## Cd4PbSe5 (#44)
r2SCAN results
electron effective mass m*: 0.65 m_e

## HfSe2Br2 (#12)
r2SCAN+D3(BJ)-ATM results
formation enthalpy: -1.35 eV/atom

## HfTiN2S (I4mm), +1% biaxial strain in the (001) plane, other dimensions held
LC-ωPBE+SOC results
remark: without LO-TO splitting
ω_max(Γ): 690 cm^-1

## BiMg2SrSb (#63)
r2SCAN+rVV10 results
remark: doubtful
electron effective mass m*: 0.31 m_e

## α-cristobalite GeO2 (#92)
HSE06 results
V/N: 15.6 Å³ per atom
experiment: GeO2 (P42/mnm): volume = 9.26 Å³/atom (diffraction)

## HgPb3S2Te2 (#156)
WC results
remark: doubtful: the gap is so narrow that the bands may be crossed or inverted
computed bandgap: 0.05 eV

## ZrLuF6 (#225)
PBEsol results
formation enthalpy: -3.61 eV/atom

## InCl (#194)
PBEsol results
lowest Γ-point phonon frequency excluding acoustic modes (imaginary reported as negative): -62.44 cm^-1

## BaCF (#12), +2.4% isotropic strain within the (001) plane
BEEF-vdW results
V/N: 22.9 Å³ per atom

## AuRhLa2C (#123)
r2SCAN results
density of electronic states g(E) within roughly 0.2 eV on either side of the Fermi level: 0.432 states/eV per atom
orientationally averaged unscreened plasma frequency: 4.197 eV
unscreened plasma energy in the basal plane: 4.051 eV
ω_p ∥ c: 4.473 eV
directionally averaged resistivity–mean free path product: 17.57 10⁻¹⁶ Ω m²
ab-plane ρ × λ: 18.80 10⁻¹⁶ Ω m²

## Sb2Te5 (#43)
rev-vdW-DF2 results
remark: doubtful: it includes the strain energy of another functional's geometry
formation enthalpy: 0.10 eV/atom

## ThAg2Cs2S4 (#12)
PET-OMat-S (machine-learned potential) results
bulk elastic modulus: 33 GPa

## InB4PSb2As2 (P1)
r2SCAN results
reciprocal of the direction-averaged inverse hole effective mass: 0.234 m_e
ω_max(Γ) of the simulation cell: 643.6 cm^-1
enthalpy of mixing ΔH_mix from the I-4 end members InB4PSb4 and InB4PAs4: 27.93 meV/atom

## Si3GeS8 (#121)
r2SCAN+D3(BJ) results
reciprocal of the direction-averaged inverse hole effective mass: 0.919 m_e
ω_max(Γ) of the simulation cell: 638.4 cm^-1
enthalpy of mixing ΔH_mix from the P42/nmc end members GeS2 and SiS2: -0.468 meV/atom

## AlInBAs3 (#156)
LDA results
elastic tensor component C33: 189.5 GPa
elastic tensor component C44: 35.41 GPa
polycrystalline Poisson's ratio ν (Hill average): 0.281
H_V (empirical estimate): 5.906 GPa
isotropic aggregate V_P: 5.068 km/s
transverse acoustic velocity v_T in polycrystalline form: 2.798 km/s

## W, ε = +1% along [111], all other strain components zero
TM results
ab-plane ρ × λ: 9.009 10⁻¹⁶ Ω m²
ρ_0λ along c: 9.191 10⁻¹⁶ Ω m²
E_strained − E_unstrained: 2.185 meV/atom
uniaxial stress (+ tensile, − compressive): 4.841 GPa